Calculated properties

Crystal & Symmetry & Case & expt. & Functional & Remark & Result \\
\hline
TaTiAl$_2$ & No. 123 & 1/1 SL & - & DFT-PBEsol & - & density ρ 7.300 g cm⁻³; nearest-neighbor distance averaged over all atoms 2.807 Å; a-axis lattice constant 2.807 Å; lattice constant c 8.164 Å; mean interatomic distance between titanium and its 12 nearest neighbouring atoms 2.821 Å; mean interatomic distance between tantalum and its 12 nearest neighbouring atoms 2.846 Å \\
VPd$_2$ & No. 71 & - & - & DFT (LDA) & - & E$_{form}$ -0.32 eV per atom \\
marcasite FeS$_2$ & No. 58 & at 10 GPa & FeS2 (Pnnm) at ambient pressure: volume 13.61 Å³/atom (diffraction) & DFT (LDA) & - & volume 12.1 Å³/atom \\
calcite CaCO$_3$ & - & - & - & DFT-PBEsol & - & computed bandgap 5.00 eV \\
BeCdSSe & P3m1 & -1.5% biaxial strain in the (0001) plane & - & DFT-PBEsol & - & hole eff. mass (directional harmonic avg.) 0.325 m_0; Hill shear modulus 27.01 GPa; Young's modulus E in the Hill approximation 71.51 GPa; C$_{11}$ 92.14 GPa; C$_{12}$ 46.64 GPa \\
Hf$_2$MoC$_2$N & No. 107 & - & - & DFT-PBEsol & - & E$_{form}$ -0.99 eV per atom \\
TiMo2 & I4/mmm & - & - & DFT-PBE & doubtful & c-axis resistivity–mean free path product 14.68 10⁻¹⁶ Ω m² \\
B1 MgS & - & applied [110]–[001] shear of +4.5% & - & DFT-PBEsol & - & nearest-neighbor distance averaged over all atoms 2.591 Å; distance from magnesium to the closest atom in its first coordination shell 2.591 Å; distance from magnesium to the furthest atom in its first coordination sphere 2.591 Å \\
zinc-blende ZnTe & - & biaxially strained by +1.6% in the (001) plane & unstrained ZnTe (F-43m): volume 28.22 Å³/atom (diffraction) & Stillinger-Weber (force field) & - & volume 28.8 Å³/atom \\
KHgAs & No. 194 & - & - & PET-OMAD-S (machine-learned potential) & without LO-TO splitting & top zone-centre optical mode 167 cm⁻¹ \\
TiP & P63/mmc & - & - & MACE-MPA-0 (machine-learned potential) & - & volume 15.3 Å³/atom \\
wurtzite MgSe & - & biaxially strained by -1% in the (0001) plane & - & DFT-PBEsol & without LO-TO splitting & top zone-centre optical mode 296 cm⁻¹ \\